{"compound": "Mo", "space_group": "Im3̄m, #229", "method": "MACE-MPA-0 (machine-learned potential)", "longitudinal speed of sound in a polycrystal [km/s]": 6.670, "transverse speed of sound in a polycrystal [km/s]": 3.278, "elastic Debye temperature [K]": 438.2, "experimental value": "longitudinal speed of sound 6475 m/s (293 K), transverse speed of sound 3505 m/s, or 3.505 km/s (293 K), Debye temperature 460 K (calorimetric, natural isotopic composition)"}
{"compound": "gray tin (Sn)", "method": "PET-OMAD-S (machine-learned potential)", "longitudinal speed of sound in a polycrystal [km/s]": 3.424, "transverse speed of sound in a polycrystal [km/s]": 1.805, "elastic Debye temperature [K]": 184.0, "experimental value": "Debye temperature 210 K (gray, calorimetric, low-temperature limit); Sn (I41/amd): longitudinal speed of sound 3380 m/s, or 3.38 km/s (293 K), transverse speed of sound 1.67 km/s (polycrystal, 295 K)"}